formula & symmetry & system & measured & theory & remark & result \\
\hline
CoNiGeSi & Pm & -0.8% uniaxial strain along [100] & - & PBE & - & unit-cell edge length a 5.235 angstrom; b-axis lattice constant 3.317 angstrom; lattice constant c 5.872 angstrom; ρ_calc 7.111 g/cc; mean distance to the closest neighbouring atom 2.307 angstrom; distance from silicon to the closest atom in its first coordination shell 2.272 angstrom \\
ReMoO₆ & P42₁2 & - & - & PBEsol & - & volume 13.5 Å³/atom \\
BiVO₄ & Cmmm & - & BiVO4 (pucherite, Pbcn): density 6.57 g/cm³ & PBE & - & ρ_calc 6.825 g/cc; mean distance to the closest neighbouring atom 1.961 angstrom; unit-cell edge length a 7.042 angstrom; b-axis lattice constant 7.133 angstrom; lattice constant c 3.138 angstrom; avg. NN distance at the Bi site (6 neighbors) 2.321 angstrom \\
purple plague (Al₂Au) & - & - & - & EAM (force field) & - & elastic constant C11 48.80 GPa; elastic constant C12 72.59 GPa; elastic constant C44 -35.83 GPa \\
Ti₂MnRh & P4/mmm & - & - & RPBE & - & average band velocity magnitude at EF 3.057 10⁵ m/s \\
ZnSc₂GeO₆ & P6̄m2 & - & - & MACE-MPA-0 (machine-learned potential) & - & volume 11.7 Å³/atom \\
K2TaNbO6 & P4mm & - & - & vdW-DF-C09 & doubtful & directionally averaged hole effective mass (harmonic mean) 1.429 mₑ \\
Na3NbO8 & I-42m & - & - & HSE06@PBE & - & computed lowest direct band-gap energy E_dir 5.074 eV \\
ordered Ge₀.₄Si₀.₆C & R3m & - & - & PBE & - & volume 11.2 Å³/atom \\
SnSe2 & - & sheet, +3% biaxial strain in its plane & - & PBE & - & softest optical mode frequency at q = 0 (negative if unstable) 103.6 cm-1 \\
FeCrO₄ & - & 2D slab, -1.5% in-plane uniaxial strain perpendicular to the shortest lattice vector & - & PBEsol & - & net magnetic moment μ 0.66 Bohr magnetons per atom \\
HfWMo₂N₄ & P2/m & - & - & PBE & - & volume 10.5 Å³/atom \\
MgHgCu & Imma & - & - & PET-MAD-S 1.6 (machine-learned potential) & - & E_form -0.04 eV per atom \\
lautite (CuAsS) & Pnma & - & - & vdW-DF-cx & - & computed electronic band gap 0.00 eV \\
β-InSe & P6₃/mmc & - & InSe (phase not stated): electron mass 0.143 m_e & PBE+D3(BJ) & - & electron effective mass m* 0.07 mₑ \\
PtS & P4₂/mmc & ε_biax = -1% in the (001) plane & PtS (tetragonal, B17, P42/mmc): band gap 0.64 eV (polycrystal, thermal gap, p-type) & GW (G₀W₀@PBE) & - & computed electronic band gap 1.04 eV \\
TiWO₅ & Pmn2₁ & ε_biax = +0.5% in the (001) plane & - & PET-OMAD-S (machine-learned potential) & - & energy relative to the unstrained structure 0.531 meV/atom; direction-averaged in-plane stress σip (positive for tension) 1.285 GPa \\
PbZnSTe & P4/mmm & external pressure of 0.5 GPa & - & r²SCAN & - & dilatation ΔV/V -0.899 % \\
gamma-TiAl & P4/mmm & - & TiAl (tetragonal P4/mmm): a = 2.831, c = 4.067 Å (phase in multiphase Ta-doped Ti-Al alloy, XRD Rietveld refinement); TiAl (γ, tetragonal, P4/mmm): density 3.84 g/cm³ & PBE & - & unit-cell edge length a 2.822 angstrom; lattice constant c 4.076 angstrom; ρ_calc 3.829 g/cc; mean distance to the closest neighbouring atom 2.822 angstrom \\
AlB7N6P2 & Pm & - & - & PBE+D3(BJ) & - & E_form -0.64 eV per atom \\
La₂FeAlO₆ & R3̄ & ε_biax = -0.8% in the (0001) plane & - & PBEsol & doubtful: the run may have ended in a false, metastable or unconverged electronic or spin state & DOS within ~0.2 eV of EF 0.489 states/eV per atom; spin polarisation near the Fermi level -100 %; max. atomic spin moment ms 0.876 μ_B; energy relative to the unstrained structure 1.678 meV/atom \\
ZrNbRu₂Si₂ & Pm & external pressure of 6 GPa & - & PBEsol & - & DOS within ~0.4 eV of EF 0.612 states/eV per atom \\
HfSi₃C₂Ge₂ & P3m1 & external pressure of 8 GPa & - & SCAN & - & DOS within ~0.2 eV of EF 0.241 states/eV per atom \\
ordered Ta₀.₅Nb₀.₅N & Amm2 & uniaxially strained by +1% along [100] & - & PBEsol & - & DOS within ~0.4 eV of EF 0.180 states/eV per atom \\
TiAs & P6₃/mmc & input structure in space group P63/mmc & - & PBE & - & elastic constant C33 197.5 GPa; elastic constant C44 114.4 GPa; Poisson's ratio (Voigt–Reuss–Hill average) 0.248; longitudinal sound velocity vl (polycrystalline) 6.059 km/s; aggregate shear-wave velocity VS 3.506 km/s; Debye temperature from elastic wave velocities 446.6 K \\
ordered Al₀.₇₅In₀.₂₅P & P4̄3m & ε_biax = +0.5% in the (001) plane & - & PBEsol & - & directionally averaged hole effective mass (harmonic mean) 0.350 mₑ; energy relative to the unstrained structure 0.373 meV/atom; direction-averaged in-plane stress σip (positive for tension) 0.566 GPa \\
LaYSc₂O₆ & P3̄m1 & - & - & PBEsol & - & computed electronic band gap 3.22 eV \\
WMoGe₂Si₂ & P4mm & - & - & PBEsol & - & E_form -0.31 eV per atom \\
CsCl-type PdCu & - & external pressure of 6 GPa & PdCu (Pm-3m) at ambient pressure: volume 13.34 Å³/atom (diffraction) & MACE-MPA-0 (machine-learned potential) & - & volume 13.3 Å³/atom \\
CuPt-ordered InP₀.₅As₀.₅ & R3m & - & - & HSE06@PBE & - & computed electronic band gap 0.73 eV \\
CuAl₅ & Pmmn & external pressure of 1.5 GPa & - & r²SCAN & - & DOS within ~0.4 eV of EF 0.366 states/eV per atom \\
NaAgCl₂ & P3̄m1 & - & - & PBE & - & relative energy vs. P3m1 ordering -1.569 meV/atom \\